formula	symmetry	case	experimental value	functional	remark	top optical phonon [cm-1]
ZrGeO4	Cmmm	under 1.5 GPa pressure	ZrGeO4 (I41/a) at ambient pressure: highest zone-centre phonon = 802 cm⁻¹ (powder, Raman spectroscopy)	DFT (PBEsol)	without LO-TO splitting	789
ordered Mg0.25Zn0.75F2	Immm	-	-	MACE-MPA-0 (machine-learned potential)	without LO-TO splitting	483
double perovskite Cs2AgInBr6	-	under 4.5 GPa pressure	-	DFT (PBEsol)	without LO-TO splitting	220
Sb2Te3	R-3m	-	highest zone-centre phonon = 165 cm⁻¹ (rhombohedral, Raman spectroscopy)	PBE+D3(BJ)	without LO-TO splitting	168
Mg2PdZn	P4/mmm	uniaxial [110] strain of -3%	-	PET-OMat-S (machine-learned potential)	without LO-TO splitting	260
ordered In0.5Ga0.5S	I222	-	-	MACE-MPA-0 (machine-learned potential)	without LO-TO splitting	340
3C-SiC	-	(111) plane strained biaxially by +1%	unstrained SiC (3C (zinc blende), F-43m): highest zone-centre phonon = 797.5 cm⁻¹ (292 K, FTIR reflectance)	DFT (PBEsol)	without LO-TO splitting	780
ordered Cd0.2Mg0.8S	R3m	-	-	SevenNet-0 (machine-learned potential)	without LO-TO splitting	350
YSc2InN4	I-4m2	-	-	DFT (PBEsol)	without LO-TO splitting	508
rock-salt ScSb	Fm-3m	-	-	DFT (PBE)	without LO-TO splitting	207
tetragonal SrTiO3	I4/mcm	ε_biax = -3% in the (001) plane, all other strains zero	unstrained SrTiO3 (cubic perovskite, Pm-3m): highest zone-centre phonon = 546 cm⁻¹ (earlier experimental reports)	rigid-ion Morse (force field)	doubtful; without LO-TO splitting	776
YSc6InN8	C2/m	-	-	PET-OMat-S (machine-learned potential)	without LO-TO splitting	616